Computed values

HSE06 ΔSCF on r2SCAN+rVV10 geometries run on amorphous Al2O3 with 7.2 OH per nm², N atom (in C12H31N4W; bonded to C and W; one of 2 alike) of reacted W(NtBu)2(NMe2)2 (turned into C12H31N4W (with H from the slab, on O)), coverage 0.45 per nm² (remark: not checked against measurements; one small patch, and a learned potential made the glass; the surface is metastable, as it has a lower form; other products may be lower) finished: core-level N 1s binding-energy shift (relative to N bonded to C and W in gaseous W(NtBu)2(NMe2)2) = 0.59 eV
r2SCAN run on zirconium dodecaboride (ZrB12) in Fm-3m finished: lattice constant a = 7.392 Å; vs experiment: a = 7.408 Å
r2SCAN run on a-InGaZnO4 (cooling rate 3 K/ps), 14 O atoms (those within 4 Å of the defect) at interstitial H (charge -1; as H on metal; nearest metals Zn at 1.8 Å, Zn at 2.0 Å, Ga at 2.0 Å, Ga at 2.8 Å and Zn at 3.1 Å) (remark: not checked against measurements; a learned potential made the glass; usually not the lowest form at this charge; without the cell's charged background, about 0.2 eV higher per unit of positive charge) finished: mean initial-state O 1s binding-energy shift (relative to the same atoms without the defect) = -0.17 eV
rev-vdW-DF2//r2SCAN+rVV10 run on β-PbF2(111) slab, reaction Pb* + F* + Hacac(g) → Pb(acac)* + HF(g) at a top Pb atom (originally bonded to 7 F), 1.35 nm² slab cell (remark: not checked against measurements) finished: reaction energy of the ligand's uptake = 0.45 eV
RPBE//r2SCAN+rVV10 run on InF3(01-12), reaction In* + F* + Si(CH3)3(OCH3)(g) → In(OCH3)* + SiF(CH3)3(g) at a top In atom (originally bonded to 6 F), 1.17 nm² cell (remark: not checked against measurements) finished: reaction energy of the ligand's uptake = -0.28 eV
r2SCAN+rVV10 run on a free-standing (010) film of 6 cation layers cut from antipolar orthorhombic (Pbca) Hf0.5Zr0.5O2, indexed on a 10.0 × 5.2 × 5.1 Å cell, Hf and Zr in alternate planes, with 2 H2O taken up on each face per 51 Å² cell (remark: this method missed its lab check) finished: surface energy (mean of both faces, relative to the crystal and free H2O at 0 K) = 0.57 J/m2, energy change from the bare film (per H2O taken up, negative if favorable) = -2.408 eV
r2SCAN+rVV10 run on uncovered (111) face of rhodium, surface Rh atom (bonded to 9 Rh, and to S of the adsorbate; 0.1 Å above the adsorbate-free surface's top heavy atom; one of 2 alike) beside intact adsorbed H2S, surface coverage 1.01 nm⁻² (remark: at best metastable, as a reacted form is lower) finished: shortest bond length Rh-Rh = 2.65 Å, longest bond length Rh-Rh = 2.77 Å, bond length Rh-S (to the adsorbate) = 2.25 Å
detailed balance with unit sticking on rev-vdW-DF2 run on Al(CH3CH(CH2)CH3)Cl2 adsorbed on Al-terminated RuAl(100) (remark: this method missed its lab check on binding energies) finished: log10 of the desorption rate constant in s⁻¹ (200 °C) = -6.0, log10 of the desorption rate constant in s⁻¹ (300 °C) = -1.8, log10 of the desorption rate constant in s⁻¹ (400 °C) = 1.2
B3LYP-D4/C-PCM run on third intermediate in the aqueous cleavage of the Si-H bond of Si(SiH3)(NH2)(OH)-H (a cluster model of silicon with nitrogen) by F⁻, 3 further explicit waters, etchant at 1 mol/L, associative path; at this point: adduct finished: Si-H distance (bond to the leaving group) = 1.532 Å, Si-F distance (new bond) = 1.772 Å, angle between the new bond and the bond to the leaving group = 90 degrees
LAK on r2SCAN geometries run on amorphous InGaZnO_x (In/Ga/Zn molar ratio 4/1/1), O atom (bonded to 2 In and 1 Ga; 3.78 Å from the defect) at interstitial H (charge +1; as a hydroxyl; nearest metals In at 2.7 Å, In at 2.7 Å, In at 2.8 Å, In at 3.0 Å and In at 3.1 Å) (remark: such values missed their lab check; a learned potential made the glass; the structure isn't a minimum in HSE06; includes a lasting rearrangement of the glass) finished: quadrupole coupling C_Q of ¹⁷O = 3.64 MHz
RPBE on r2SCAN+rVV10 geometries run on short-circuited HfN(111)/wz-GaN(0001)/HfN(111) heterostructure with each electrode terminated by its Hf plane, 8 cation layers thick, rock-salt HfN strained to match the film, single domain (remark: not checked against measurements; an interface reacted; a band edge is near the Fermi level in r2SCAN+rVV10, so carriers may spill into the film) finished: out-of-plane electric field in the film (negative if it opposes the polarization) = -6.3 MV/cm
r2SCAN on r2SCAN+rVV10 geometries run on p(2×1)-O/Mo(110) (0.5 ML, threefold hollow), F atom (bonded to 3 Mo of the surface) of the adsorbed product of the step WF6 → WF5* + F*, surface coverage 0.89 nm⁻² (remark: the product may have lower forms) finished: Bader charge of F (ground state) = -0.70 e, Bader charge of F (with the core hole, counting its charge) = -0.06 e, adsorbate's gain of Bader electrons with the core hole (which overstates the charge transfer) = 0.39
r2SCAN+rVV10 run on initially bare β-Si3N4(10-10), after adsorbing 1.5 HCl per nm², 1.32 nm² cell (remark: a rebuilt layer, which a real surface needn't reach; from a provisional projection) finished: mean Cl-Si ICOHP (added Cl bonded to 1 Si) = -7.83 eV, mean Cl-Si bond order ICOBI (added Cl bonded to 1 Si) = 0.89
transition-state theory on ωB97M-V//r2SCAN+rVV10 run on amorphous Si2N2O slab bearing NH2 (1.7 nm⁻²), OH (3.4 nm⁻²) and NH (3.4 nm⁻²), BCl3 adsorbed, in-plane cell area 1.18 nm², pressure of the gas 10 Pa (remark: not checked against measurements; includes a surface proton's move; one patch of a glass that a learned potential made; the slab has a lower form) finished: log10 of the equilibrium fractional coverage by the intact molecule, ignoring reactions (250 °C) = -0.1
LDA run on polar Pca2₁ phase of HfO2 with 18.8 cat.% Ti, zero stress, single Hf26Ti6O64 SQS, homogeneous polarization switching via the tetragonal phase (remark: not checked against measurements; the tetragonal structure is distorted) finished: switching barrier = 68.2 meV per formula unit, energy of the reversed state relative to the start, with the dopants left in place = -1.3 meV per formula unit, spontaneous polarization (half the charge switched along c) = 59.0 μC/cm²
LDA run on stack of α-In2Se3-type Ga2Se3 (fourfold side up), α-In2Se3-type Ga2Se3 (fourfold side down) and α-In2Se3-type Ga2Se3 (fourfold side up) (bottom to top) in AcBbA BcCaB CbAaC stacking, atomic planes listed from the bottom, A/B/C for anions and a/b/c for cations (remark: not checked against measurements) finished: lattice constant (fixed at the lone layer's) = 3.736 Å, electrostatic potential step (vacuum above minus below) = 1247.5 mV, out-of-plane 2D polarization (positive upward) = 11.046 pC/m
HSE06 ΔSCF run on SiO2 on the polar faces of 4H-SiC (model 3), O atom (bonded to 2 Si at 1.59 to 1.60 Å with an angle of 162°; 3.4 Å from the defect's centre; 1.9 Å into the amorphous SiO2 from the interface at the C face (000-1) of 4H-SiC) at a C dangling bond (backed by three Si) with added F (charge 0; at the interface at the C face (000-1) of 4H-SiC) in a stack (remark: atoms' shifts narrowly missed their lab check; one small model of the interface) finished: core-level O 1s binding-energy shift (relative to the same atom without the defect) = -0.12 eV
rev-vdW-DF2//r2SCAN+rVV10 run on reconstructed fluorinated monoclinic ZrO2(-111) surface bearing F, after adsorption of 3.0 HF/nm², reaction HF(g) → HF(surface, split or whole), 1.33 nm² slab cell (remark: not checked against measurements; a rebuilt layer, which a real surface needn't reach) finished: mean reaction energy (from zero up to this coverage) = -0.78 eV, mean reaction energy (from 1.5 per nm² up to this coverage) = -0.73 eV
optB88-vdW//rev-vdW-DF2 run on Mo(HI)NI2 on Mo/N-terminated β-Mo2N(001) (remark: the same calculation in rev-vdW-DF2 missed its lab check; some starts fell apart, so it may be short-lived) finished: formation energy (against Mo(s), HI(g), NH3(g) and H2(g)) = -4.40 eV
transition-state theory on r2SCAN+rVV10 run on clean (110) facet of W, reaction C5H14NSi* + H2O → SiMe3(NMe2) + OH* at a full inhibitor layer of (dimethylamino)trimethylsilane (bound by SiMe3(NMe2) → SiC5H14N* + ½ H2; 2.0 per nm²), in-plane cell area 1.48 nm², pressure of the gas 10 Pa (remark: this method missed its lab check on layers' densities and losses) finished: Arrhenius activation energy of the reaction from the adsorbed state (250 °C) = 0.51 eV, log10 of the prefactor of the reaction from the adsorbed state in s⁻¹ (250 °C) = 11.5, log10 of the rate constant of the reaction from the adsorbed state in s⁻¹ (250 °C) = 6.6, log10 of the reverse rate constant in s⁻¹ (250 °C) = 3.6, Arrhenius activation energy of desorption of the gaseous product (250 °C) = 1.02 eV, log10 of the prefactor of desorption of the gaseous product in s⁻¹ (250 °C) = 19.4
r2SCAN+rVV10 run on pseudomorphic Os on O-terminated TiN(111) (1 ML O at the next N positions) finished: biaxial misfit strain (positive if stretched) (against its own hcp (0001)) = 9.4 %
RPBE//rev-vdW-DF2 run on Al(CH3)BrCl(a) → Al(CH3)Cl(a) + Br(a) on Al3Sc(111)-Al/Sc (remark: this method puts whole depositions too far uphill) finished: reaction energy (each species adsorbed separately) = -0.21 eV
rev-vdW-DF2 run on H-terminated Si(110) (apart from the reaction site), band of the umbrella of SiH3 bonded to Ge (2 modes per cell) at the reacting site after the step Si2H6(g) → SiH3* + SiH3* (at two bonded surface atoms (bare Ge and bare Ge)), 1.3 nm² per periodic cell (remark: the product may have lower forms) finished: harmonic wavenumber (intensity-weighted mean) = 829 cm-1
r2SCAN+rVV10 run on OH-terminated amorphous SiO2 (4.1 OH nm⁻²), bis(acetylacetonato)dicarbonylruthenium adsorbed, in-plane cell area 1.45 nm² (remark: not checked against measurements; one patch of a glass that a learned potential made; the slab has a lower form) finished: molecular adsorption energy (negative if bound) = -1.33 eV